DFT results

Formula & Space group & Case & Theory & Remark & Result & experimental value \\
\hline
Cd2Au3Ba & Pnma, orthorhombic & - & r²SCAN & - & formation energy from the elements -0.5 eV per atom & - \\
FeV & Fd-3m, cubic & - & r²SCAN & - & volume 12 A^3/atom & FeV (Pm-3m): volume = 12.32 Å³/atom (diffraction) \\
VNa2O3 & C2/c, monoclinic & - & r²SCAN & the magnetic order is undecided & net magnetization 0.2 μB/atom & - \\
HfPtSn & F-43m & - & HSE & - & calculated band gap 1.2 eV & - \\
V3Ta2Ge(11-23) & P6_3/mmc, hexagonal & - & r²SCAN & - & specific surface energy 2.8 J m⁻² & - \\
MgLa3O & Pm-3m, cubic & - & r2SCAN, harmonic & - & r2SCAN frequency of the lowest optical mode at Γ (negative values denote imaginary frequencies) 73 cm⁻¹; highest zone-centre mode frequency from r²SCAN, neglecting LO–TO splitting 319 cm⁻¹; lowest cell-doubling phonon frequency (r2SCAN, negative if imaginary) 32 cm⁻¹; softest unstable phonon frequency calculated with the r2SCAN functional (negative, or 0 if there is none) 0 cm⁻¹; highest phonon frequency calculated with r2SCAN 333 cm⁻¹; mean phonon wavenumber at the r²SCAN level 148 cm⁻¹ & - \\
GaSiO3(110) & I4_1/a, tetragonal & - & r²SCAN & - & ionization energy 5.9 eV & - \\
Er3CSe2 & P-3m1, trigonal & - & r²SCAN & 4f moments left out & net magnetization 0.0 μB/atom & - \\
Al2PtHf6(10-10) & P-62m, hexagonal & - & r²SCAN & - & specific surface energy 2.0 J m⁻² & - \\
Ag2InBS4 & I-4 & gap: HSE06, wavelength: 248, thickness: 500 & r2SCAN with independent particles and HSE06's gap, at long wavelengths & - & static refractive index in the independent-particle approximation 2.52; static birefringence Δn (IPA) 0.030 & - \\
WNiBa2O6 & Fm-3m, cubic & - & HSE06, of the electrons alone, at long wavelengths & - & optical refractive index 2.123; refractive index anisotropy (Δn) 0.000 & - \\
NbTi4Ge3(10-12) & P-31m, trigonal & - & r²SCAN & - & vacuum work function 4.2 eV & - \\
Zn3Hf & Cmcm, orthorhombic & NM calculation & r2SCAN+rVV10 & - & formation energy from the elements -0.2 eV per atom & - \\
Ti2S & Pnnm & - & r²SCAN & - & photon-energy span of the hyperbolic band 0.00 eV; chroma 2; CIELAB L* 78; CIELAB red–green component 1; b* 2; smallest principal value of ħω_p 1.88 eV & - \\
Ti3B4 & Immm, orthorhombic & - & r²SCAN & - & phonon-limited electrical resistivity at room temperature in the lowest-resistivity direction 8.40 μΩ cm & - \\
PbSnTe2 & R-3m & (01-18) surface & r2SCAN+rVV10 & - & specific surface energy 0.4 J m⁻² & - \\